At the PET-MAD-S 1.6 (machine-learned potential) level, Pb3SiC2 (space group P3m1, No. 156) (under 3 GPa pressure) shows a cell volume per atom of 20.0 Å3/atom.

According to Tersoff (force field), low quartz (SiO2) (+1.2% (0001) biaxial strain) has a cell volume per atom of 13.9 Å3/atom. Measurements on unstrained SiO2 (P3121) find a volume of 12.56 Å³/atom (diffraction).

According to r2SCAN, ZrHfBaCaO6 (space group Pm, No. 6) has an effective mass of electrons of 0.66 mₑ.

According to LDA, CoNiO2 (space group P2/m) (+2.4% biaxial strain in the (001) plane) has a cell volume per atom of 8.7 Å3/atom.

According to LDA, B2 AlRu (space group Pm-3m, No. 221) (remark: doubtful) has an avg. Fermi velocity vF of 5.828 10⁵ m/s.

According to SevenNet-0 (machine-learned potential), Pd5PtSi3 (space group Amm2, No. 38) (uniaxially strained by +0.75% along [001]) has a cell volume per atom of 14.7 Å3/atom.

According to PBE, Ir11Ni (space group P-6m2) (at 2 GPa) (remark: without LO-TO splitting) has a highest optical phonon frequency at Γ of 248 cm-1.

At the PBEsol level, Cd3SeTe2 (space group P3m1) (-1.2% uniaxial strain along [0001]) shows an E_strained − E_unstrained of 0.758 meV/atom and a uniaxial tensile stress (negative in compression) of -0.603 GPa.

According to PBE, Mn6Ti2B5 (space group R-3m, No. 166) has a cell volume per atom of 10.1 Å3/atom.

According to LDA, RhPt (space group R-3m) (+1.6% biaxial strain in the (0001) plane) has an electronic DOS in a window of about ±0.2 eV centered on the Fermi energy of 1.661 states/eV per atom and an avg. Fermi velocity vF of 4.307 10⁵ m/s.

According to PBE+D3(BJ), beta-MoTe2 (-2.4% (001) biaxial strain) has a unit-cell edge length a of 6.183 Å, a lattice parameter b of 3.387 Å, a length of lattice vector c of 13.79 Å, a density of 8.096 g/cm³, a ⟨dNN⟩ of 2.723 Å and a minimum first-shell coordination distance d_min of Te of 2.695 Å. As measured, MoTe2 (monoclinic 1T', P21/m) has a = 6.335, b = 3.471, c = 13.853 Å (powder, 300 K, X-ray pair distribution function refinement, on the paper's own axes). As measured, unstrained MoTe2 (β, monoclinic, P21/m) has a density of 7.67 g/cm³.

According to PBEsol, Ru3CoSi8 (space group Pm-3m, No. 221) has an electronic DOS in a window of about ±0.4 eV centered on the Fermi energy of 0.511 states/eV per atom.